compound	symmetry	case	method	remark	result	experiment
full-Heusler Co2MnSi	-	substitutional Ge impurity at the Si site (GeSi), site fraction 1/8	DFT-PBEsol	doubtful: the average over energy may be far from the value at the Fermi level itself, and can even change the other way	spin polarisation near the Fermi level 57.61 %	-
Mo3ReS5Se3	Pm, No. 6	-	PBE+D3(BJ)	-	volume 18.1 Å³/atom	-
hcp platinum	P63/mmc, No. 194	(11-20) surface plane, film 9.7 angstroms in thickness	DFT-PBE	doubtful	density of states within about 0.2 eV of the Fermi level 1.662 states/eV per atom	-
CN2NbTi2	P-3m1, No. 164	(10-10) surface plane, film 10.6 angstroms in thickness	DFT-PBEsol	doubtful: it includes the strain energy of another functional's geometry	surface energy 2.88 J/m2	-
Ge3O8Ti	P2, No. 3	-	DFT-PBE	doubtful: it includes the strain energy of another functional's geometry	energy of mixing from GeO2 and TiO2 in the Pbcn structure 6.997 meV/atom	-
AlInN3Sc	P3m1, No. 156	(11-20) surface plane, film 9.4 angstroms in thickness	DFT-PBEsol	-	electron affinity 3.84 eV	-
ordered Mg0.75Zn0.25O	R-3m, No. 166	(11-20) surface plane, film 6.0 angstroms in thickness	DFT-PBE	-	electron affinity 3.43 eV	-
rock-salt lanthanum phosphide	Fm-3m, No. 225	(110) surface plane, film 12.7 angstroms in thickness	DFT-PBEsol	-	work function 3.30 eV	-
ordered In0.25Ga0.25Al0.5N	Cm, No. 8	(010) surface plane, film 4.8 angstroms in thickness	DFT-r2SCAN	-	mean distance to the nearest neighbour 1.871 Å; distance between the film's outermost nuclei 3.507 Å; shortest distance between two atoms 1.795 Å	-
Mn3SeTe2	P-3m1, No. 164	-	DFT-PBEsol	-	density of states within about 0.4 eV of the Fermi level 0.692 states/eV per atom; spin polarisation near the Fermi level -32.50 %; largest spin moment on one atom 3.941 μB	-
ordered Ta0.5Nb0.5C	P-6m2, No. 187	substitutional Mo impurity at the Nb site (MoNb), site fraction 1/9	DFT (LDA)	-	density of states within about 0.4 eV of the Fermi level 0.700 states/eV per atom	-
monoclinic CoGe	C2/m	(100) surface, 17.4 Å film	SevenNet-l3i5 (machine-learned potential)	-	surface energy 1.60 J/m2	-
ordered Ta0.5Nb0.5N	Imm2, No. 44	(100) surface plane, film 7.2 angstroms in thickness	DFT (LDA)	doubtful: it includes the strain energy of another functional's geometry	surface energy 4.00 J/m2	-
ordered VW0.5Mo0.5S4	Pmm2, No. 25	-	PBE+D3(BJ)	-	formation energy -0.97 eV/atom	-
Al2NP	R3m	(11-20) surface, 5.2 Å film	PBEsol+D3(BJ)	-	theoretical band gap 0.77 eV	-
α-molybdenum disilicide	I4/mmm, No. 139	(110) surface plane, film 9.1 angstroms in thickness	DFT-PBE	-	density of states within about 0.2 eV of the Fermi level 0.446 states/eV per atom	-
orthorhombic zinc monoantimonide	Pbca, No. 61	-	DFT-PBEsol	-	volume 23.8 Å³/atom	volume = 24.41 Å³/atom (diffraction)
Li5Bi	R32	neutral Bi vacancy, 24-atom cell	DFT-PBE	-	mean outward shift of the defect site's first shell of neighbours -0.015 Å; largest shift of a host atom 0.062 Å	-
AlRu3SiY	P-6m2, No. 187	neutral antisite Ru on the Al sublattice (RuAl), 36-atom supercell	DFT-PBEsol	-	mean outward shift of the defect site's first shell of neighbours -0.007 Å; largest shift of a host atom 0.043 Å	-
Janus SSeSn	-	two-dimensional crystal, 4L	PBE+D3(BJ)	-	cleavage energy 0.37 J/m2	-
ordered CdS0.4Se0.4Te0.2	Imm2, No. 44	(100) surface plane, film 8.6 angstroms in thickness	rev-vdW-DF2	-	ionization potential 5.82 eV	-
hexagonal antiperovskite Ba3NSb	P63/mmc	(11-20) surface, 7.6 Å film	RPBE	-	ionization potential 1.39 eV	-
Ga2Na6Zn	C2/m, No. 12	-	DFT-PBEsol	-	lattice constant a 9.144 Å; lattice constant b 5.315 Å; lattice constant c 10.17 Å; density 2.423 g/cm³; mean distance to the nearest neighbour 2.881 Å; β of the conventional cell 108.1 °	-
SnGeS2	Pmc21	sheet, 4 layers	HSE06@PBE	doubtful	ionization potential 3.97 eV	-
ordered CdTe0.5Se0.5	P4/mmm, No. 123	-	PBEsol+D3	doubtful	density of states within about 0.4 eV of the Fermi level 0.279 states/eV per atom	-
ordered Mg0.5Zn0.5S0.75Se0.25	P3m1, No. 156	substitutional Sb impurity at the Se site (SbSe), site fraction 1/4	HSEsol	doubtful: the k-mesh, or the interpolation on it, may be too coarse	net spin moment of the cell 0.000 μB; largest spin moment on one atom 0.000 μB	-
Hf2TaNbC4	P4/mmm	-	PET-MAD-S 1.6 (machine-learned potential)	-	volume 11.7 Å³/atom	-
orthorhombic magnesium silicon nitride	-	substitutional Sb impurity at the Si site (SbSi), doped with 12.5% antimony	DFT-r2SCAN	-	lattice constant a 5.406 Å; lattice constant b 6.451 Å; lattice constant c 5.051 Å; mean distance from the doped site to its 4 nearest neighbours 2.063 Å; change in volume per atom 4.068 %	-
Gd8O8S3Se	P-3m1, No. 164	-	SevenNet-l3i5 (machine-learned potential)	-	elastic constant C44 57.50 GPa; highest zone-centre vibration of the computed cell 479.0 cm⁻¹; energy of mixing from Gd2O2Se and Gd2O2S in the P-3m1 structure 3.388 meV/atom; Poisson's ratio (Hill average) 0.293; longitudinal speed of sound in a polycrystal 4.873 km/s; transverse speed of sound in a polycrystal 2.638 km/s	-
ordered Cd0.5Zn0.5O	P3m1, No. 156	(11-20) surface plane, film 6.9 angstroms in thickness	DFT-PBE	-	mean distance to the nearest neighbour 1.994 Å; distance between the film's outermost nuclei 5.504 Å; shortest distance between two atoms 1.891 Å	-
PtS2Se2Zr	Pm, No. 6	two-dimensional crystal, 4L	DFT (LDA)	doubtful	electron affinity 5.22 eV	-
YLuO3	C2/m	-	vdW-DF-C09	doubtful: it includes the strain energy of another functional's geometry	energy of mixing from Y2O3 and Lu2O3 in the P-3m1 structure 1.324 meV/atom	-